DFT results

| Compound | Symmetry | Method | Remark | Result | experiment |
|---|---|---|---|---|---|
| rhombohedral cesium tribromogermanate | R3m, #160 | r²SCAN+rVV10 | without LO-TO splitting | highest optical phonon frequency at Γ 160 1/cm | highest zone-centre phonon = 160 cm⁻¹ (powder, unpolarised Raman) |
| orthorhombic HgKScTe<sub>3</sub> | Cmcm, #63 | r²SCAN | - | net magnetic moment μ 0.0 Bohr magnetons per atom | - |
| monoclinic AsGa<sub>2</sub>H<sub>3</sub>P<sub>2</sub>SeZn | P2<sub>1</sub>, #4 | HSE | - | calculated bandgap energy 2.7 eV | - |
| monoclinic PdS<sub>4</sub>Zr<sub>2</sub> | Pm, #6 | r²SCAN | - | electron effective mass for density of states calculations 0.58 mₑ; smallest principal value of the conduction-band effective mass tensor 0.32 mₑ; electron effective mass in the heaviest direction 1.37 mₑ; energy separation to the next conduction band at the CBM 0.36 eV; hole density-of-states effective mass 0.93 mₑ; hole effective mass in the lightest direction 0.48 mₑ | - |
| monoclinic lead magnoniobate (Pb<sub>3</sub>MgNb<sub>2</sub>O<sub>9</sub>) | C2/m, #12 | r²SCAN | without LO-TO splitting | highest optical phonon frequency at Γ 818 1/cm | - |
| ZrGe | Fm-3m | GGA-PBEsol | - | ρ 6.87 g/cc; DOS(E<sub>F</sub>) 0.23 per eV per atom | - |
| tetragonal Ca<sub>3</sub>Ge<sub>3</sub>Sr<sub>2</sub> | I-42m, #121 | r²SCAN | - | ρ 3.60 g/cc; E<sub>coh</sub> per atom 3.39 eV per atom; DOS(E<sub>F</sub>) 0.117 per eV per atom | - |
| ferroelectric LiTaO3 | R3c | r²SCAN | - | maximum thickness-mode coupling k_t² for longitudinal bulk acoustic waves 14.3 %; maximum longitudinal piezoelectric coefficient d<sub>33</sub> 17.6 pC/N; e<sub>33</sub>,max 3.78 C/m2; maximum e<sub>31</sub>,f 2.83 C/m2; g<sub>33</sub>,max 41.2 mV m/N; maximum piezoelectric energy-harvesting FOM (e<sub>31</sub>,f)²/(ε_0ε_r) 22.7 GPa | - |